According to r2SCAN+rVV10, TlGe2IBr4 (space group I4/mcm) has an electron band mass of 0.24 mₑ.

According to r2SCAN+rVV10, LaAuSb2 (space group P4/nmm, no. 129) has a mean atomic volume of 26.1 Å³/atom. When it is measured, the volume is 25.66 Å³/atom (diffraction).

At the r2SCAN+rVV10 level, Re3SnAs6 (space group R-3m, no. 166) shows a static relative permittivity of 33.7.

According to DFT-r2SCAN, La4O5F2 (space group R-3m, no. 166) has a formation enthalpy of -3.94 eV per atom.

According to DFT-HSE06, Cs2Rb2(N3)3Cl (space group Pn-3, no. 201) has a theoretical energy gap of 5.08 eV.

At the DFT-r2SCAN level, Cs2(CN)(N3) (space group Pnma) shows a density ρ of 3.21 g/cm^3, an energy above the lowest-energy combination of other phases of 150 meV per atom and an energy of cohesion of 4.28 eV per atom.

At the r2SCAN+rVV10 level, rhenium selenide sulfide (space group F-43m, no. 216) shows an electron band mass of 0.46 mₑ.

According to a calculation of effective masses (r2SCAN on HSE06+D3's structure, without spin-orbit coupling), WMo2Te6 (space group P-6m2, no. 187) has a minimum eigenvalue of the hole effective-mass tensor of 0.51 mₑ, a separation ΔE between the top valence band and the next lower band at the hole band edge of 0.13 eV, a smallest vertical gap to the next band up among states near the conduction band edge of 0.09 eV and a smallest separation ΔE_min to the next band for near-edge hole states of 0.09 eV.

According to DFT-PBEsol, LuMgNiIn4 (space group P4/mmm, no. 123) has a room-temperature resistivity of 11.0 micro-ohm cm.

At the r2SCAN, averaged at 300 K level, RbTlBi2S4 (space group P2/m, no. 10) shows a ⟨mh*⟩ of 0.37 mₑ.

At the a learned potential, Reuss's bound at 300 K, on a structure that the potential relaxed and DFT didn't level, LiCo2CrO4 (space group Cmmm, no. 65) shows a bulk modulus in the Reuss approximation at 300 K computed with a machine-learned force field of 159.8 GPa.

According to r2SCAN+D4, As4O7 (space group R-3m, no. 166) has a theoretical energy gap of 4.22 eV.